Compound; Space group; System; Theory; Remark; Result; expt.
ordered Al0.5In0.5Te; P4/mmm; -; DFT-HSE06; -; calculated bandgap 0.00 eV; -
dicopper tin trisulfide (Cu2SnS3); Cc; -1% uniaxial deformation along [001]; DFT-PBEsol; -; mean atomic volume 19.5 Å³ per atom; unstrained Cu2SnS3 (Cc): volume 20.11 Å³/atom (diffraction)
ordered HgSe0.75Te0.25; P3m1; -; Stillinger-Weber (force field); without LO-TO splitting; highest phonon wavenumber at q = 0 (without LO–TO splitting) 212 cm⁻¹; -
zincblende beryllium selenide; -; -; N12; doubtful: it includes the strain energy of another functional's geometry; formation energy -0.68 eV/atom; -